First-principles data

formula	symmetry	system	method	remark	result	measured
VSn2PtS8	#164	FM state	r2SCAN+rVV10	-	formation energy -0.65 eV per atom	-
C18H10Cl2	#2	P = 1 GPa	HSE06+D3	-	lattice constant a 3.733 Å; b-axis length 8.416 Å; lattice parameter c 19.29 Å; mass density 1.650 g/cc; average nearest-neighbor distance 1.206 Å; shortest Cl–X distance (X in the first shell) 1.716 Å	C18H10Cl2 (P-1): a = 3.861, b = 8.664, c = 19.686 Å (single crystal, 293 K, single-crystal X-ray diffraction, on the paper's own axes)
Ir2TiGa	#225	-	DFT-r2SCAN	-	formation energy -0.77 eV per atom	-
Ti2PSb	#194	-2% strain applied along the [11-20] axis	DFT-r2SCAN	-	average volume per atom 17.9 Å^3/atom	-
Pt2HfGe2	I4/mmm	-	DFT-r2SCAN	-	mass density 13.68 g/cc; average nearest-neighbor distance 2.553 Å; lattice constant a 4.213 Å; lattice parameter c 9.766 Å; mean Pt-site bond distance (CN = 4) 2.466 Å	-
Nb6Ti7	R-3m	-	DFT-HSE06	doubtful: it relaxed to a cell whose proportions differ from the given one's by over 8%	average volume per atom 17.6 Å^3/atom	-
NiIn2SnO6	#146	-	SevenNet-l3i5 (machine-learned potential)	-	second-order elastic constant C44 54.29 GPa; ν_VRH 0.329; polycrystalline longitudinal elastic wave velocity vl 5.768 km s⁻¹; vt (polycrystal) 2.911 km s⁻¹; Debye characteristic temperature from elastic data 420.3 K	-
CaAg2S2	P-3m1	at 5 GPa	GW (G0W0 from HSE06)	-	calculated band-gap energy 2.21 eV	-
KMg4Bi3	#123	-	DFT (LDA)	doubtful: it includes the strain energy of another functional's geometry	formation energy -0.37 eV per atom	-
Ca2Ni2O5	P4/mmm	+1.2% biaxial strain in the (110) plane	DFT (LDA)	-	average DOS within approximately ±0.2 eV of the Fermi level 0.744 states/eV per atom	-
YLuTi2O6	P-3m1	-	DFT (LDA)	-	average DOS within approximately ±0.2 eV of the Fermi level 0.601 states/eV per atom; highest spin moment of any atom 0.000 μ_B	-
GdSH	P4/nmm	at 2 GPa	DFT-PBEsol	-	lattice constant a 3.751 Å; lattice parameter c 6.343 Å; mass density 7.082 g/cc; average nearest-neighbor distance 2.466 Å; shortest S–X distance (X in the first shell) 2.770 Å; maximum first-shell S–neighbour separation r_max 2.855 Å	-
MoIrNi	P21/m	-	DFT (LDA)	-	average DOS within approximately ±0.2 eV of the Fermi level 0.760 states/eV per atom	-
Hg6S2SeTe3	Pmmm	-	DFT-PBEsol	-	average DOS within approximately ±0.4 eV of the Fermi level 0.448 states/eV per atom	-
Ti3C2N	#71	-	OFR2	-	average volume per atom 9.8 Å^3/atom	-
La2NiO4	#139	+2% (001) biaxial strain, out-of-plane dimension fixed	DFT-PBEsol	doubtful	energy relative to the unstrained structure 10.61 meV atom⁻¹; mean in-plane normal stress in the tension-positive convention 6.597 GPa	-